Benchmark for MgTmSn (I4/mmm)

Lattice constant a: calculated: DFT (PBEsol) 4.37 Å | lab: 4.332 Å (powder X-ray diffraction)
Lattice constant c: calculated: DFT (PBEsol) 15.97 Å | lab: 15.718 Å (powder X-ray diffraction)